Calculated properties

tetragonal CoNi5Cu4 (P4/mmm, no. 123), -0.8% uniaxial strain along [100]
functional: GGA-PBEsol
c: 17.67 Å
ρ: 9.429 g/cc
average nearest-neighbour interatomic distance: 2.442 Å
shortest Ni nearest-neighbour distance: 2.424 Å
longest Ni bond length in the first coordination shell: 2.510 Å
mean lateral strain ε_lat: 0.255 %

wurtzite-derived Mg2PN3, -2.4% biaxial strain in the (100) plane
functional: DD-r2SCANH
theoretical band gap: 6.36 eV
measured: unstrained Mg2PN3 (Cmc21): band gap = 5.0 eV (powder, diffuse reflectance)

tetragonal ordered BaYO2I0.5Br0.5 (P4mm, no. 99), on the lattice of Sr2Y2O4IBr
functional: GGA-PBEsol
theoretical Eg^dir: 2.534 eV

orthorhombic YCoAlGa (Cmc2_1, no. 36)
functional: HSE
volume: 17.3 A^3/atom

Ga2SnTe (I-42d)
functional: PET-OMat-S (machine-learned potential)
lowest optical phonon frequency at Γ (imaginary shown as negative): 41.78 cm^-1

PdTe (F-43m)
functional: AM05
mean density of states in a window of roughly ±0.2 eV centred on EF: 0.824 states/eV per atom

AgAlS2 (Pna21), -1.5% uniaxial strain along [001]
functional: optB88-vdW
remark: doubtful
directionally averaged hole effective mass (harmonic mean): 1.432 m_e

In3AlNSb3 (P3m1)
functional: r²SCAN
bulk modulus K: 53 GPa

orthorhombic Re13Fe3 (Amm2, no. 38)
functional: MACE-MPA-0 (machine-learned potential)
remark: without LO-TO splitting
top zone-centre optical mode: 188 cm^-1

Co5Al4Ge (P4/mmm)
functional: MS-B86bl
formation energy per atom: -0.55 eV atom⁻¹

trigonal MnSe (manganese(II) selenide) (P-3m1, no. 164), -1% biaxial strain in the (0001) plane
functional: rev-vdW-DF2
volume: 22.2 A^3/atom
measured: unstrained MnSe (P63mc): volume = 24.70 Å³/atom (diffraction)

monoclinic Mn5Co3Ni6 (Cm, no. 8)
functional: PET-OMat-S (machine-learned potential)
bulk modulus K: 103 GPa